First-principles data

RhCsRb2F6 (Fm-3m, no. 225)
functional: optB88-vdW
remark: without LO-TO splitting
highest-frequency Γ mode without LO–TO splitting: 537 1/cm

SnRbAs (P3m1, no. 156)
functional: PET-OMat-S+D3(BJ) (machine-learned potential)
remark: without LO-TO splitting
highest-frequency Γ mode without LO–TO splitting: 212 1/cm

Cd5Se3Te2 (R3m, no. 160)
functional: r²SCAN
remark: without LO-TO splitting
highest-frequency Γ mode without LO–TO splitting: 194 1/cm

o-hafnium(IV) oxide (Pca21, no. 29), +3.6% shear strain between [100] and [010]
functional: GGA-PBEsol
remark: without LO-TO splitting
highest-frequency Γ mode without LO–TO splitting: 730 1/cm
observed: unstrained HfO2 (P21/c): highest zone-centre phonon 773 cm⁻¹ (Raman scattering)

Al2CaTe4 (I422, no. 97)
functional: r²SCAN
remark: without LO-TO splitting
highest-frequency Γ mode without LO–TO splitting: 353 1/cm

Cd2HgS3 (P63mc)
functional: r²SCAN
remark: without LO-TO splitting
highest-frequency Γ mode without LO–TO splitting: 292 1/cm

Ir2CoTa (I-4m2, no. 119)
functional: PET-OMat-S (machine-learned potential)
remark: without LO-TO splitting
highest-frequency Γ mode without LO–TO splitting: 179 1/cm

CoFe2 (I4/mmm, no. 139), at 8 GPa
functional: MEAM (force field)
remark: without LO-TO splitting
highest-frequency Γ mode without LO–TO splitting: 307 1/cm

lanthanum orthoantimonate (I41/a, no. 88)
functional: r²SCAN
remark: without LO-TO splitting
highest-frequency Γ mode without LO–TO splitting: 746 1/cm

GaCd2CuSe4 (I-4, no. 82), -3.6% biaxial strain in the (110) plane
functional: DFT-LDA
remark: without LO-TO splitting
highest-frequency Γ mode without LO–TO splitting: 264 1/cm

titanium(II) selenide (P-6m2, no. 187)
functional: r²SCAN
remark: without LO-TO splitting
highest-frequency Γ mode without LO–TO splitting: 285 1/cm

Rh10ScZr (C2/m, no. 12), -0.75% uniaxial strain along [100]
functional: r²SCAN
remark: without LO-TO splitting
highest-frequency Γ mode without LO–TO splitting: 250 1/cm